Computed values

HISS+SOC run on C7H4F2Se (P21/m) (remark: doubtful) finished: electron effective mass = 1.74 m0
DFT-PBEsol run on Sr4BiBr5 (C2/m) finished: bulk elastic modulus = 13 GPa
DFT-PBEsol run on Ga3AsTe3 (R3m) (remark: without LO-TO splitting) finished: highest Γ-point phonon frequency = 161 cm-1
DFT-PBEsol run on FeNi (R-3m) finished: orbital magnetic moment μL of the most magnetic species = 0.069 μ_B
DFT-PBEsol run on Ta3NbO10 (P1), under uniaxial strain of +3% in the [100] direction finished: cell volume per atom = 12 A^3/atom
r2SCAN+SOC run on TaFe3 (Pm-3m) finished: magnetization M = 1.2 μB/atom
DFT (LDA) run on CdSnO3 (R-3c), (0001) in-plane biaxial strain of +1% finished: calculated E_gap = 0.6 eV [lab value: unstrained CdSnO3 (Pnma): band gap = 3.0 eV (powder)]
DFT-HSE06 run on Pd2AuTe6 (P-31c) finished: electronic DOS in a window of about ±0.4 eV centered on the Fermi energy = 0.444 states/eV per atom
PET-OMat-S (machine-learned potential) run on Gd2Ni8SnGe (Immm) finished: frequency of the lowest Γ-point optical mode (negative values denote imaginary frequencies) = 72.82 cm-1
r2SCAN-L run on Ta2IrAl3 (P63/mmc) finished: electronic DOS in a window of about ±0.4 eV centered on the Fermi energy = 0.526 states/eV per atom
EAM (force field) run on MgTi3Co4 (R-3m) finished: frequency of the lowest Γ-point optical mode (negative values denote imaginary frequencies) = 99.17 cm-1
MACE-MPA-0+D3(BJ) (machine-learned potential) run on HgIn4As4Te (R3m) finished: cell volume per atom = 30 A^3/atom
AM05 run on Ti2Mo2C3N (R-3m), on the lattice of Ti2Cr2C3N finished: electronic DOS in a window of about ±0.2 eV centered on the Fermi energy = 0.297 states/eV per atom
DFT-PBEsol run on SrMgSn2Se4 (Cmmm) finished: frequency of the lowest Γ-point optical mode (negative values denote imaginary frequencies) = 50.98 cm-1, optical reflectivity at a wavelength of 589 nm = 50.91 %, 589 nm refractive index = 3.440, extinction coefficient at 589 nm = 2.884, 193 nm refractive index = 1.512, extinction coefficient at 193 nm = 2.023
PET-OMAD-S (machine-learned potential) run on PdPtLiZn (I4/mmm) finished: Voigt–Reuss–Hill shear modulus = 53.51 GPa, Young's modulus (Voigt–Reuss–Hill average) = 141.2 GPa, C11 = 221.1 GPa, C12 = 53.18 GPa, C13 = 108.2 GPa, C33 = 190.9 GPa
DFT-HSE06 run on Cd3Pb2Se5 (Imm2), in the unit cell of Cd3Hg2Se5 finished: average nearest-neighbor distance = 2.637 Å, mean Pb-site bond distance (CN = 4) = 2.884 Å
MS-B86bl run on Sr2Pd3CdBi4 (P-4m2) (remark: doubtful) finished: electronic DOS in a window of about ±0.2 eV centered on the Fermi energy = 0.313 states/eV per atom
DFT-PBEsol run on Sr6In2O (Fm-3m), under uniaxial strain of -0.5% in the [111] direction finished: cell volume per atom = 32 A^3/atom
BEEF-vdW run on Y2WCo2 (Immm) finished: cell volume per atom = 19 A^3/atom
DFT-PBEsol run on LaIrGa5 (P4/mmm) finished: cell volume per atom = 19 A^3/atom
DFT-r2SCAN run on Ga5P3As2 (C2), (010) in-plane biaxial strain of -2% finished: harmonic mean of the directional hole effective masses = 0.199 m0, energy relative to the unstrained structure = 7.757 meV per atom, average in-plane normal stress (+ tensile, − compressive) = -2.976 GPa
PBEsol+SOC run on Fe7Al (Fm-3m) finished: calculated E_gap = 0.0 eV
vdW-DF-C09 run on Fe2PtPd3Ni2 (Pmmm) finished: magnetization M = 1.1 μB/atom
MACE-MPA-0 (machine-learned potential) run on In5GaSb6 (C222), +3% biaxial strain in the (010) plane finished: energy relative to the unstrained structure = 8.898 meV per atom, average in-plane normal stress (+ tensile, − compressive) = 1.336 GPa
DFT-PBEsol run on wurtzite GeC (P63mc) finished: frequency of the lowest Γ-point optical mode (negative values denote imaginary frequencies) = 149.3 cm-1, mean clamped-ion dielectric constant = 7.955, long-wavelength index of refraction (isotropic average) = 2.821, ne − no = 0.060
DFT-r2SCAN run on SbTiO3 (R3m) finished: cell volume per atom = 14 A^3/atom
DFT-HSE06 run on CdLi2SiTe4 (I-42m) (remark: doubtful) finished: harmonic mean of the directional hole effective masses = 0.421 m0
PET-MAD-S 1.6 (machine-learned potential) run on Zr3ZnP (Cmcm) (remark: doubtful: it relaxed to a cell whose proportions differ from the given one's by over 8%) finished: cell volume per atom = 20 A^3/atom
DFT-PBEsol run on Co2Pt7 (P-31m) (remark: doubtful) finished: magnetocrystalline anisotropy energy (MAE, easy axis positive) = -0.242 meV per atom, magnetocrystalline anisotropy energy per unit volume (positive values favor an easy axis) = -2.734 MJ/m³
HSEsol run on RuSi2 (P4/mmm) finished: calculated E_gap = 0.0 eV
HSE06+D3(BJ) run on LaH2Cl (R-3m) finished: calculated E_gap = 3.2 eV
DFT-HSE06 run on Y2Mn3OsSi4 (P-4m2) finished: electronic DOS in a window of about ±0.2 eV centered on the Fermi energy = 0.327 states/eV per atom, spin polarization near the Fermi level = -33.28 %, max. atomic spin moment ms = 4.079 μ_B